Computed values

| compound | symmetry | system | theory | result | measured |
|---|---|---|---|---|---|
| tetragonal Ga1 La1 N1 Pt1 | P4/nmm, no. 129 | +1.2% uniaxial strain parallel to [100] | WC | calculated band gap 0.00 eV | - |
| Ga5AlAs4Sb2 | P3m1 | - | N12 | formation energy -0.22 eV per atom | - |
| tetragonal As2 Co2 Y1 | I4/mmm, no. 139 | - | HSE12s | calculated band gap 0.00 eV | - |
| rhombohedral N3 Nb4 | R$\bar{3}$m, no. 166 | - | PBEsol+DMFT | largest lasting moment of a d shell in the paramagnet 0.069 μB; largest instantaneous moment of a d shell 1.676 μB; mass enhancement of the quasiparticles 1.103 | - |
| monoclinic Ag5 Sc1 | C2/m, no. 12 | +1% (010) biaxial strain | HSE06 | volume 18.4 Å³ per atom | - |
| monoclinic Au1 In1 Sb4 Sn4 | P2, no. 3 | P = 3 GPa | WC | density of states within about 0.2 eV of the Fermi level 0.485 states/eV per atom | - |
| orthorhombic Co2 Ni1 Pt1 Si4 | Amm2, no. 38 | - | PBEsol | density of states within about 0.2 eV of the Fermi level 0.422 states/eV per atom; spin polarisation near the Fermi level -37.06 %; largest spin moment on one atom 0.313 μB | - |
| cubic Ca1 Cu4 Y1 | F$\bar{4}$3m, no. 216 | - | MS-PBEl | density of states within about 0.2 eV of the Fermi level 0.554 states/eV per atom | - |
| tetragonal As2 Hf1 Mn2 | I4/mmm, no. 139 | - | HSE06 | lowest optical phonon at the zone centre (negative if imaginary) 77.81 cm⁻¹ | - |
| cubic Ag1 Al1 Ru1 Ta1 | F$\bar{4}$3m, no. 216 | - | r²SCAN | volume 15.7 Å³ per atom | - |
| chalcopyrite silver aluminum ditelluride | - | P = 1.5 GPa | LDA | volume 28.4 Å³ per atom | AgAlTe2 (I-42d) at ambient pressure: volume 29.31 Å³/atom (diffraction) |
| triclinic Cd2 Hg2 S3 Se3 Zn2 | P1, no. 1 | P1-ordered, unlike-pair fraction 50% | MACE-MPA-0 (machine-learned potential) | energy relative to the Cm order 2.829 meV/atom | - |